DFT results

- ZrInNaF6 (P312): r2SCAN computed E_g^dir 4.618 eV
- tin monotelluride (SnTe) (Pnma): PBEsol atomic volume 30.1 A^3/atom; vs measured: SnTe (Fm-3m): volume = 31.11 Å³/atom (diffraction)
- Zn4MgTe4Se (I-4): HSE06 (remark: doubtful: it includes the strain energy of another functional's geometry) E_mix (ref. MgZn4Se5 and MgZn4Te5, both I-4) 18.06 meV atom⁻¹
- hafnium(II) oxide (HfO) (P-62m): OFR2 atomic volume 12.2 A^3/atom
- Zn3Hg2S3Te2 (Cm): PET-OMat-S (machine-learned potential) bulk modulus 49 GPa
- SnCdPAs (I212121), -1% (100) biaxial strain: PBEsol (remark: without LO-TO splitting) highest phonon wavenumber at q = 0 (without LO–TO splitting) 321 1/cm
- Ba4SbCl5 (Immm): PET-OMat-S (machine-learned potential) E_form -2.30 eV/atom
- Zn7MgS7Se (P3m1): PBEsol (remark: without LO-TO splitting) highest phonon wavenumber at q = 0 (without LO–TO splitting) 396 1/cm
- ordered Ge1.5Si1.5C (Pmm2): N12 D(E) averaged from about 0.2 eV below to about 0.2 eV above E_F 0.054 states/eV per atom
- GaAl2N3 (Immm), at 4 GPa: PBEsol atomic volume 8.5 A^3/atom
- LiMgIrSn (F-43m): LDA bulk modulus 119 GPa
- ScRhNiZn (F-43m): HSE06 C44 74.66 GPa, Poisson's ratio (Voigt–Reuss–Hill average) 0.375
- SnIn4O8 (C2/m), -2.4% uniaxial strain parallel to [001]: PBEsol computed bandgap energy 1.11 eV
- Sn2Cu4Ti3 (P-62m): optB88-vdW E_form -0.11 eV/atom
- Mg3SSe2 (Immm): PBEsol atomic volume 19.2 A^3/atom
- CdAs2PbO6 (R3): HSE06 computed bandgap energy 2.16 eV
- BiSb3Te4S2 (Pm): LDA atomic volume 28.5 A^3/atom
- Al5As3Sb2 (Imm2): TM E_form -0.24 eV/atom
- Ni2RuFeY4 (I4/mmm), -1.5% (110) biaxial strain: r2SCAN atomic volume 18.7 A^3/atom
- ScPdAgZn (Imm2): HSE06 computed bandgap energy 0.00 eV
- Cu3Au-type SnPd3, +3% (110) biaxial strain: PBEsol (remark: without LO-TO splitting) highest phonon wavenumber at q = 0 (without LO–TO splitting) 208 1/cm
- ordered ZnS0.25Se0.75 (P-43m), at 4 GPa: PBEsol lowest ω_opt(Γ) (< 0 if imaginary) 65.91 1/cm, average lattice thermal conductivity at room temperature 17.10 W m⁻¹ K⁻¹, mean κ_lat of the monoisotopic crystal at room temperature 17.87 W m⁻¹ K⁻¹
- ZnIrMg (Amm2): PBEsol (remark: without LO-TO splitting) highest phonon wavenumber at q = 0 (without LO–TO splitting) 341 1/cm
- AuAgBa2As2 (P-6m2): OFR2 D(E) averaged from about 0.2 eV below to about 0.2 eV above E_F 0.026 states/eV per atom
- CuScBaSe3 (Cmcm): vdW-DF2 (remark: doubtful: it includes the strain energy of another functional's geometry) E_form -1.57 eV/atom
- Nb3Zr4 (I4/mmm), lattice fixed to that of Ta4Nb3: PBEsol (remark: without LO-TO splitting) highest phonon wavenumber at q = 0 (without LO–TO splitting) 212 1/cm
- Cd3Hg2Zn2Se7 (R3m): PET-OMat-S (machine-learned potential) Voigt–Reuss–Hill shear modulus 17.18 GPa, Hill-averaged Young's modulus 45.75 GPa, C11 70.44 GPa, C12 32.04 GPa, C13 30.00 GPa, C33 82.36 GPa
- LaGe2NbO8 (I-4): LDA (remark: doubtful: it includes the strain energy of another functional's geometry) E_form -2.61 eV/atom
- B2 PdMn: TM (remark: not the ground state) atomic volume 14.7 A^3/atom; vs measured: volume = 15.63 Å³/atom (diffraction)
- β-beryllium monoxide: PBEsol lowest ω_opt(Γ) (< 0 if imaginary) 180.9 1/cm, average lattice thermal conductivity at room temperature 214.2 W m⁻¹ K⁻¹, lattice thermal conductivity κ_⊥ (normal to c) at room temperature 167.0 W m⁻¹ K⁻¹, lattice contribution to the c-axis thermal conductivity at room temperature 308.5 W m⁻¹ K⁻¹, mean κ_lat of the monoisotopic crystal at room temperature 216.3 W m⁻¹ K⁻¹; vs measured: BeO (P63mc): thermal conductivity = 270 W/(m K) (ceramic, 323 K, 99.5% BeO); BeO (bromellite, P63mc): thermal conductivity = 370 W/(m K) (in the basal plane); BeO (wurtzite, P63mc): thermal conductivity = 250 W/(m K) (ceramic)
- AlInNi2Pt2Ti2 (P-4m2): MACE-MPA-0 (machine-learned potential) Voigt–Reuss–Hill shear modulus 45.66 GPa, Hill-averaged Young's modulus 125.3 GPa, C11 229.4 GPa, C12 97.14 GPa, C13 153.1 GPa, C33 210.7 GPa
- ZrVBi (I4/mmm), on the lattice of ZrVSb: SevenNet-l3i5 (machine-learned potential) (remark: without LO-TO splitting) highest phonon wavenumber at q = 0 (without LO–TO splitting) 279 1/cm